Task: estimate the DFT (r2SCAN) result for a neutral vacant I site (Va_I) (site 1 of 2) in a sheet of ZrI2 (supercell of 36 atoms).
Answer: ionization potential 3.99 eV

Task: estimate the r2SCAN+SOC result for the (100) surface of Sc2Al3Ge2 (C2/m) (d_slab = 9.6 Å).
Answer: work function φ 3.98 eV

Q: What does SG4 give for the (110) surface of Ta5W4Pt (P4/mmm) (d_slab = 4.6 Å)?
A: The work function φ is 4.57 eV.

Q: What does DFT (PBEsol) give for MgYLuNi9 (R3m)?
A: The enthalpy of formation is -0.37 eV atom⁻¹.

Task: estimate the r2SCAN-L result for a sheet of HfZrSSe3.
Answer: ionization potential 5.95 eV

Q: What does hybrid DFT (HSE06) give for Ni5AgAu2In16 (I222)?
A: The enthalpy of formation is -0.15 eV atom⁻¹.

Task: estimate the DFT (PBEsol) result for the (100) surface of Pt7AlGe2 (I4/mmm) (d_slab = 7.9 Å).
Answer: work function φ 5.14 eV

Task: estimate the HISS result for ZrGe3 (Cmcm).
Answer: calculated bandgap 0.00 eV

Q: What does hybrid DFT (HSE06) give for the (010) surface of Na4TlI5 (Immm) (d_slab = 6.6 Å)?
A: The calculated bandgap is 4.46 eV.

Q: What does DFT (PBEsol) give for the (111) surface of Y6Al2N (Fm-3m) (16.4 Å film)?
A: The density of states within about 0.2 eV of the Fermi energy is 0.912 states/eV per atom.

Task: estimate the DFT (PBEsol) result for Se substituting for As in AlB3P3As (Pm) (1 in 8).
Answer: substitutional energy 0.91 eV

Q: What does hybrid DFT (HSE06) give for Se substituting for O (4-fold site) in orthorhombic LaScO3 (Pnma) (1 in 24)?
A: The calculated largest spacing between adjacent energy levels near the Fermi level is 5.148 eV and the calculated E_gap (HOMO-LUMO) is 5.148 eV.
In experiments on undoped LaScO3 (Pnma), the band gap is 6.0 eV (onset of optical conductivity).

Task: estimate the PET-OMat-S (machine-learned potential) result for ordered Sr0.5Ca0.5AuSn (P-3m1) (remark: without LO-TO splitting).
Answer: ω_max(Γ) 193 1/cm

Task: estimate the HISS result for the (010) surface of RuNi5 (Pmmn) (3.7 Å film) (remark: doubtful: it includes the strain energy of another functional's geometry).
Answer: surface energy per unit area 1.71 J/m²

Task: estimate the rev-vdW-DF2 result for the (100) surface of LaIr2SnSb (P4/nmm) (d_slab = 6.6 Å).
Answer: work function φ 4.13 eV

Q: What does hybrid DFT (HSE06) give for Bi at the Pt position (Bi_Pt) in PtCu3 (Pm-3m) (1 out of 8)?
A: The substitutional energy is 1.05 eV.

Q: What does HSE06+D3 give for Sc2O2ClBr (Pmm2) (remark: doubtful)?
A: The CBM effective mass is 1.65 m₀.

Q: What does DFT (r2SCAN) give for the (110) surface of MgZrIrIn (F-43m) (d_slab = 4.6 Å)?
A: The average nearest-neighbor distance ⟨dNN⟩ is 2.758 Å, the slab thickness between the outermost nuclei is 4.412 Å and the minimum atomic pair distance r_min is 2.643 Å.

Task: estimate the rMS-RPBEl result for the (11-20) surface of NaAgCdSe2 (P3m1) (d_slab = 8.7 Å).
Answer: electron affinity χ 3.35 eV

Q: What does GAM give for ordered In0.6Al0.3Ga0.1P0.2As0.8 (C2) (remark: doubtful: it includes the strain energy of another functional's geometry)?
A: The enthalpy of formation is -0.01 eV atom⁻¹.

Q: What does DFT (PBEsol) give for the (11-20) surface of Ta2WN3 (P-6m2) (d_slab = 7.3 Å)?
A: The work function φ is 4.61 eV.

Task: estimate the HISS result for neutral antisite Co on the Fe sublattice (Co_Fe) in Fe2Co3 (I4/mmm) (supercell of 25 atoms).
Answer: density of states within about 0.4 eV of the Fermi energy 0.206 states/eV per atom, spin polarization near EF -14.21 %, total magnetic moment per cell 58.35 Bohr magnetons and maximum local spin moment 3.323 Bohr magnetons

Task: estimate the DFT (PBEsol) result for the (110) surface of AgCu (P4/mmm) (d_slab = 4.1 Å).
Answer: surface energy per unit area 1.35 J/m²

Task: estimate the hybrid DFT (HSE06) result for Ca3Bi3As2PSe2S (P1).
Answer: G_Hill 33.70 GPa, Young's modulus (Voigt–Reuss–Hill average) 83.38 GPa, mixing enthalpy with respect to Cm Ca3Bi3As2PS3 and Cm Ca3Bi3As2PSe3 2.240 meV per atom, polycrystalline Poisson's ratio ν (Hill average) 0.237, polycrystalline longitudinal elastic wave velocity vl 4.079 km/s and aggregate shear-wave velocity VS 2.394 km/s